Cd$_5$STe$_4$ (I$\bar{4}$, #82) (temperature: 300) was studied in r²SCAN+rVV10, where its c-axis lattice thermal conductivity at 300 K from the Boltzmann transport equation with r2SCAN equals 3.15 W m-1 K-1. Within r²SCAN, CdMgP$_4$Si$_2$ (I$\bar{4}$, #82) (temperature: 300, grain: 50) is found to have a c-axis lattice thermal conductivity at 300 K from the Boltzmann transport equation with r2SCAN of 12.71 W m-1 K-1. Mg$_3$S$_2$Se (P$\bar{3}$m1, #164) (temperature: 300) was studied in r²SCAN+rVV10, where its c-axis lattice thermal conductivity at 300 K from the Boltzmann transport equation with r2SCAN equals 5.69 W m-1 K-1. Within r²SCAN, CdCu$_2$S$_2$SnTe$_2$ (C2, #5) (temperature: 300) is found to have a c-axis lattice thermal conductivity at 300 K from the Boltzmann transport equation with r2SCAN of 4.16 W m-1 K-1. Within r²SCAN+rVV10, CdInSbTe (Pmn2$_1$, #31) (temperature: 300) is found to have a c-axis lattice thermal conductivity at 300 K from the Boltzmann transport equation with r2SCAN of 4.68 W m-1 K-1. Ga$_4$Sb$_2$SnTe (I$\bar{4}$, #82) (temperature: 300, grain: 20) was studied in r²SCAN+rVV10, where its c-axis lattice thermal conductivity at 300 K from the Boltzmann transport equation with r2SCAN equals 12.71 W m-1 K-1. AlCdSbTe (Pmn2$_1$, #31) (temperature: 300) was studied in r²SCAN, where its c-axis lattice thermal conductivity at 300 K from the Boltzmann transport equation with r2SCAN equals 5.44 W m-1 K-1. ZnGa4Sb4Te (R3m) (temperature: 300, grain: 20) was studied in r²SCAN+rVV10, where its c-axis lattice thermal conductivity at 300 K from the Boltzmann transport equation with r2SCAN equals 15.39 W m-1 K-1. Within r²SCAN, LaN$_3$Ta (C2/m, #12) (temperature: 300, grain: 20) is found to have a c-axis lattice thermal conductivity at 300 K from the Boltzmann transport equation with r2SCAN of 7.85 W m-1 K-1. Within r²SCAN+rVV10, CuIn3P2Se2 (P-4m2) (temperature: 300) is found to have a c-axis lattice thermal conductivity at 300 K from the Boltzmann transport equation with r2SCAN of 7.77 W m-1 K-1. Within r²SCAN, Ba$_2$S$_3$ (P2$_1$/c, #14) (temperature: 300, grain: 20) is found to have a c-axis lattice thermal conductivity at 300 K from the Boltzmann transport equation with r2SCAN of 0.79 W m-1 K-1. Within r²SCAN, stannite Cu2HgSiTe4 (I-42m) (temperature: 300) is found to have a c-axis lattice thermal conductivity at 300 K from the Boltzmann transport equation with r2SCAN of 2.12 W m-1 K-1. Within r²SCAN, InLuO$_3$ (Ibca, #73) (temperature: 300) is found to have a c-axis lattice thermal conductivity at 300 K from the Boltzmann transport equation with r2SCAN of 9.72 W m-1 K-1 and a r2SCAN isotope effect P = (κ$_{pure}$ − κ$_{nat}$)/κ$_{nat}$ on the lattice thermal conductivity at 300 K of 0.03 %. Within r²SCAN+rVV10, CdMg$_2$Te$_3$ (Imm2, #44) (temperature: 300) is found to have a c-axis lattice thermal conductivity at 300 K from the Boltzmann transport equation with r2SCAN of 5.15 W m-1 K-1. Within r²SCAN, Zn2SiSe4 (I-4) (temperature: 300) is found to have a c-axis lattice thermal conductivity at 300 K from the Boltzmann transport equation with r2SCAN of 6.24 W m-1 K-1. CaNb$_2$O$_4$ (Pbcm, #57) (temperature: 300) was studied in r²SCAN, where its c-axis lattice thermal conductivity at 300 K from the Boltzmann transport equation with r2SCAN equals 4.96 W m-1 K-1. orthorhombic La$_2$O$_5$Ti (temperature: 300) was studied in r²SCAN, where its c-axis lattice thermal conductivity at 300 K from the Boltzmann transport equation with r2SCAN equals 2.00 W m-1 K-1. chalcopyrite CuGaTe$_2$ (temperature: 300) was studied in r²SCAN+rVV10, where its c-axis lattice thermal conductivity at 300 K from the Boltzmann transport equation with r2SCAN equals 13.16 W m-1 K-1. Experiment gives it a thermal conductivity of 8 W/(m K) (polycrystal, 295 K, laser flash with Dulong-Petit heat capacity). Zn3Al2S6 (C2) (temperature: 300) was studied in r²SCAN, where its c-axis lattice thermal conductivity at 300 K from the Boltzmann transport equation with r2SCAN equals 11.42 W m-1 K-1. Within r²SCAN+rVV10, Ga$_4$Sb$_2$SeSn (I$\bar{4}$, #82) (temperature: 300) is found to have a c-axis lattice thermal conductivity at 300 K from the Boltzmann transport equation with r2SCAN of 8.43 W m-1 K-1. Within r²SCAN+rVV10, CuInMgTe$_3$ (I$\bar{4}$2d, #122) (temperature: 300) is found to have a c-axis lattice thermal conductivity at 300 K from the Boltzmann transport equation with r2SCAN of 4.92 W m-1 K-1. Within r²SCAN, Mg$_4$SSe$_2$Te (I$\bar{4}$2m, #121) (temperature: 300) is found to have a c-axis lattice thermal conductivity at 300 K from the Boltzmann transport equation with r2SCAN of 10.73 W m-1 K-1 and a r2SCAN isotope effect P = (κ$_{pure}$ − κ$_{nat}$)/κ$_{nat}$ on the lattice thermal conductivity at 300 K of 5.6 %. Within r²SCAN, AgMg2InS4 (Cm) is found to have a c-axis lattice thermal conductivity at 300 K from the Boltzmann transport equation with r2SCAN of 1.72 W m-1 K-1. Within r²SCAN, S$_4$SiZn$_2$ (I$\bar{4}$, #82) (temperature: 300) is found to have a c-axis lattice thermal conductivity at 300 K from the Boltzmann transport equation with r2SCAN of 10.28 W m-1 K-1. Mg$_3$SeTe$_2$ (Cmc2$_1$, #36) (temperature: 300) was studied in r²SCAN+rVV10, where its c-axis lattice thermal conductivity at 300 K from the Boltzmann transport equation with r2SCAN equals 8.78 W m-1 K-1. Within r²SCAN, LaVN3 (C2/m) (temperature: 300, grain: 20) is found to have a c-axis lattice thermal conductivity at 300 K from the Boltzmann transport equation with r2SCAN of 1.78 W m-1 K-1. Within r²SCAN+rVV10, SSiTe (Pbcm, #57) (temperature: 300) is found to have a c-axis lattice thermal conductivity at 300 K from the Boltzmann transport equation with r2SCAN of 7.72 W m-1 K-1. Hf$_2$O$_6$Ti (Pbcn, #60) (temperature: 300, grain: 20) was studied in r²SCAN, where its c-axis lattice thermal conductivity at 300 K from the Boltzmann transport equation with r2SCAN equals 4.49 W m-1 K-1. Mg$_3$Te$_4$Zn (I$\bar{4}$2m, #121) (temperature: 300) was studied in r²SCAN+rVV10, where its c-axis lattice thermal conductivity at 300 K from the Boltzmann transport equation with r2SCAN equals 10.84 W m-1 K-1. ZnAlSbTe (Pmn21) (temperature: 300) was studied in r²SCAN+rVV10, where its c-axis lattice thermal conductivity at 300 K from the Boltzmann transport equation with r2SCAN equals 14.79 W m-1 K-1. Within r²SCAN, PtSe (P4$_2$/mmc, #131) (temperature: 300) is found to have a c-axis lattice thermal conductivity at 300 K from the Boltzmann transport equation with r2SCAN of 34.37 W m-1 K-1 and a r2SCAN isotope effect P = (κ$_{pure}$ − κ$_{nat}$)/κ$_{nat}$ on the lattice thermal conductivity at 300 K of 2.7 %. Within r²SCAN+rVV10, Cu$_2$SiTe$_4$Zn (I$\bar{4}$, #82) (temperature: 300) is found to have a c-axis lattice thermal conductivity at 300 K from the Boltzmann transport equation with r2SCAN of 8.44 W m-1 K-1.